First-principles data

PBEsol+DMFT predicts that YRu3AlSn in P63/mmc has a largest long-lived d-shell local moment in the paramagnetic state of 0.276 Bohr magnetons, a largest instantaneous d-shell magnetic moment of 1.516 Bohr magnetons and a quasiparticle mass renormalisation of 1.331.

HSE06 gives Au4BSi in #12 (with the lattice vectors of Pt4BSi) a calculated band gap of 0.0 eV.

r²SCAN predicts that Ag4O5W in #87 (+2% isotropic strain within the (001) plane) has an average volume per atom of 14 Å³/atom.

r²SCAN predicts that CHf6N2 in #162 (-1% isotropic strain within the (10-10) plane) has an average volume per atom of 16 Å³/atom.

r²SCAN+SOC gives Pd3Cu2 in R-3m an average volume per atom of 14 Å³/atom.

MACE-MPA-0 (machine-learned potential) gives MgScAu4Zn2 in R3m (R3m order with 75% unlike pairs) a bulk modulus of 94 GPa.

HSEsol gives GeHf3Si3Zr in #6 a density of states N(E) averaged over approximately E_F ± 0.2 eV of 0.213 states/eV per atom.

r²SCAN gives MgSe6Sn5 in #12 (strained +3.6% in shear between [100] and [010]) an E_strain of 2.296 meV atom⁻¹ and a shear stress of 0.800 GPa.

r²SCAN predicts that AgNi2VS4 in P-42m has a ΔE_f of -0.6 eV atom⁻¹.

r²SCAN gives InAlTe2 in R-3m a density of states N(E) averaged over approximately E_F ± 0.2 eV of 0.163 states/eV per atom, an average Fermi velocity of 7.171 10⁵ m/s, an arithmetic mean of the Voigt and Reuss shear moduli of 18.55 GPa, an E_VRH of 47.81 GPa, a C11 of 73.82 GPa and a C12 of 30.81 GPa.

TASK gives urea (CH4N2O) (at 2 GPa) a harmonic average of the effective mass of holes over crystal directions of 5.517 mₑ.

HLE16 gives AgBa2F2LiTe2 in #115 a ⟨ε_∞⟩ of 4.355 and a static refractive index n(0) averaged over directions of 2.087.

WC gives Cu4HgSe4Sn2Te4Zn in #38 a calculated band gap of 0.0 eV.

GGA-PBEsol gives Co3IrMoNi3 in #115 (remark: doubtful) a largest local magnetic moment (spin contribution) of 0.855 Bohr magnetons.

HSE06 predicts that Ba3MgO8Rh2 in #164 has a calculated band gap of 0.0 eV.

GGA-PBEsol gives CdNiPt4 in #123 an aggregate shear-wave velocity V_S of 2.101 km s⁻¹ and a Debye temperature from elastic constants of 286.4 K.

r²SCAN predicts that Ca2Se4Sn in #65 has a conduction-band effective mass of 0.21 mₑ.

MACE-MPA-0 (machine-learned potential) predicts that AlSiSb in P-3m1 has a C44 of 18.37 GPa, an isotropic Poisson ratio (VRH) of 0.338, an estimated Vickers hardness (empirical correlation) of 3.136 GPa, an aggregate compressional wave velocity V_P of 4.805 km s⁻¹, an aggregate shear-wave velocity V_S of 2.378 km s⁻¹ and a Debye temperature from elastic constants of 266.0 K.

WC gives SnZnS2 in P-3m1 a ΔE_f of -0.4 eV atom⁻¹.

GGA-PBEsol gives monoclinic Cu2GeS3 (-3% biaxial strain in (100), no Poisson relaxation) a calculated band gap of 0.4 eV. In experiments on unstrained Cu2GeS3 (Cc), the band gap is 1.59 eV (exciton photoluminescence).

rev-vdW-DF2 gives BrClIn2O2 in #25 an average volume per atom of 21 Å³/atom.

GGA-PBEsol gives RbSmO2 in R-3m (-0.75% uniaxial strain along [0001]) a density of states N(E) averaged over approximately E_F ± 0.2 eV of 1.600 states/eV per atom, an average Fermi velocity of 0.527 10⁵ m/s, a spin polarisation of the electronic states near the Fermi level of 100 %, a largest local magnetic moment (spin contribution) of 5.033 Bohr magnetons, an E_strain of 0.435 meV atom⁻¹ and a uniaxial stress (+ tensile, − compressive) of -0.864 GPa.

rMS-RPBEl predicts that AuCu2PdSn2 in #129 has a density of states N(E) averaged over approximately E_F ± 0.4 eV of 0.334 states/eV per atom.

PBEsol+SOC predicts that Al2FeNi in #123 has a density of states N(E) averaged over approximately E_F ± 0.2 eV of 0.563 states/eV per atom.